Simulation summary

Task: estimate the PBE+D4 result for InBP2 [P-4m2, #115] (remark: without LO-TO splitting).
Answer: highest phonon wavenumber at q = 0 (without LO–TO splitting) 643 cm⁻¹

Q: What does GGA-PBE give for CdSnSTe [R3m, #160] (remark: without LO-TO splitting)?
A: The highest phonon wavenumber at q = 0 (without LO–TO splitting) is 161 cm⁻¹.

Task: estimate the SevenNet-0 (machine-learned potential) result for Co3Pd [Imm2, #44] (remark: without LO-TO splitting).
Answer: highest phonon wavenumber at q = 0 (without LO–TO splitting) 257 cm⁻¹

Q: What does rVV10 give for tungstenite (WS2) [P6_3/mmc, #194] (remark: without LO-TO splitting)?
A: The highest phonon wavenumber at q = 0 (without LO–TO splitting) is 418 cm⁻¹.
In experiments on WS2 (P63/mmc), the highest zone-centre phonon is 438 cm⁻¹ (at 300 K, by infrared reflectance, on a pressed pellet).

Task: estimate the MACE-MPA-0 (machine-learned potential) result for RuNiAl2 [P4/mmm, #123] ((001) in-plane biaxial strain of +0.8%) (remark: without LO-TO splitting).
Answer: highest phonon wavenumber at q = 0 (without LO–TO splitting) 374 cm⁻¹

Task: estimate the MACE-MPA-0 (machine-learned potential) result for CuBiSCl2 [Cmcm, #63] (remark: without LO-TO splitting).
Answer: highest phonon wavenumber at q = 0 (without LO–TO splitting) 328 cm⁻¹

Q: What does PET-OMat-S (machine-learned potential) give for cubic perovskite BaZrO3 (under 12 GPa pressure) (remark: without LO-TO splitting)?
A: The highest phonon wavenumber at q = 0 (without LO–TO splitting) is 557 cm⁻¹.
In the lab, BaZrO3 (cubic perovskite, Pm-3m) at ambient pressure shows a highest zone-centre phonon of 516 cm⁻¹ (single crystal, infrared reflectivity with Kramers-Kronig analysis).

Q: What does PBE+D3(BJ) give for ordered MoSe1.5Te0.5 [P3m1, #156] (uniaxially strained by -1.5% along [0001]) (remark: without LO-TO splitting)?
A: The highest phonon wavenumber at q = 0 (without LO–TO splitting) is 343 cm⁻¹.

Q: What does GFN1-xTB (tight binding) give for ordered Si0.5Ge0.5 [Pm, #6] (remark: without LO-TO splitting)?
A: The highest phonon wavenumber at q = 0 (without LO–TO splitting) is 432 cm⁻¹.
In the lab, Si0.5Ge0.5 (diamond-type random alloy, Fd-3m) shows a highest zone-centre phonon of 490 cm⁻¹ (film, 300 K, Raman scattering).

Q: What does GGA-PBE give for Al2NP [P3m1, #156] ((11-20) in-plane biaxial strain of +2%) (remark: without LO-TO splitting)?
A: The highest phonon wavenumber at q = 0 (without LO–TO splitting) is 607 cm⁻¹.

Task: estimate the PET-OMAD-S (machine-learned potential) result for SnGe2S3 [Cm] (remark: without LO-TO splitting).
Answer: highest phonon wavenumber at q = 0 (without LO–TO splitting) 231 cm⁻¹

Q: What does PET-OMat-S (machine-learned potential) give for Li6NAs [P-6m2, #187] (remark: without LO-TO splitting)?
A: The highest phonon wavenumber at q = 0 (without LO–TO splitting) is 587 cm⁻¹.

Q: What does PET-OMat-S (machine-learned potential) give for ordered AlP0.5As0.5 [R3m, #160] (remark: without LO-TO splitting)?
A: The highest phonon wavenumber at q = 0 (without LO–TO splitting) is 408 cm⁻¹.

Task: estimate the r²SCAN+D3(BJ)-ATM result for rutile GeO2 [P4_2/mnm, #136] (under 15 GPa pressure) (remark: without LO-TO splitting).
Answer: highest phonon wavenumber at q = 0 (without LO–TO splitting) 932 cm⁻¹
In the lab, GeO2 (rutile, P42/mnm) at ambient pressure shows a highest zone-centre phonon of 870 cm⁻¹ (single crystal, B2g, Raman).

Task: estimate the Stillinger-Weber (force field) result for Zn3SeTe2 [P6_3mc, #186] (remark: without LO-TO splitting).
Answer: highest phonon wavenumber at q = 0 (without LO–TO splitting) 310 cm⁻¹

Task: estimate the CHGNet 0.3.0 (machine-learned potential) result for ordered LiZn0.5Cd0.5P [P-4m2, #115] (remark: without LO-TO splitting).
Answer: highest phonon wavenumber at q = 0 (without LO–TO splitting) 305 cm⁻¹

Task: estimate the MACE-MPA-0 (machine-learned potential) result for MgCd2Sn3O6 [P3m1] (remark: without LO-TO splitting).
Answer: highest phonon wavenumber at q = 0 (without LO–TO splitting) 447 cm⁻¹

Q: What does GGA-PBEsol give for Heusler LaCu2In (uniaxially strained by -3% along [111]) (remark: without LO-TO splitting)?
A: The highest phonon wavenumber at q = 0 (without LO–TO splitting) is 158 cm⁻¹.

Task: estimate the r²SCAN result for Ti2CSn MAX phase [P6_3/mmc, #194] (remark: without LO-TO splitting).
Answer: highest phonon wavenumber at q = 0 (without LO–TO splitting) 609 cm⁻¹

Q: What does GGA-PBEsol give for alpha-Mg3Bi2 [P-3m1, #164] (remark: without LO-TO splitting)?
A: The highest phonon wavenumber at q = 0 (without LO–TO splitting) is 231 cm⁻¹.

Task: estimate the GGA-PBE result for epsilon-In2S3 (remark: without LO-TO splitting).
Answer: highest phonon wavenumber at q = 0 (without LO–TO splitting) 319 cm⁻¹
Experiment gives In2S3 (beta, I41/amd) a highest zone-centre phonon of 368 cm⁻¹ (300 K, Raman).

Q: What does GFN1-xTB (tight binding) give for W2MoS6 [P3m1, #156] ((0001) in-plane biaxial strain of +1.5%) (remark: doubtful: it relaxed to a cell whose proportions differ from the given one's by over 8%; without LO-TO splitting)?
A: The highest phonon wavenumber at q = 0 (without LO–TO splitting) is 437 cm⁻¹.

Task: estimate the GGA-PBEsol result for ordered ZnSe0.5Te0.5 [R3m, #160] (remark: without LO-TO splitting).
Answer: highest phonon wavenumber at q = 0 (without LO–TO splitting) 212 cm⁻¹

Task: estimate the GFN1-xTB (tight binding) result for AgCdC12 [P6/mmm, #191] (remark: without LO-TO splitting).
Answer: highest phonon wavenumber at q = 0 (without LO–TO splitting) 1480 cm⁻¹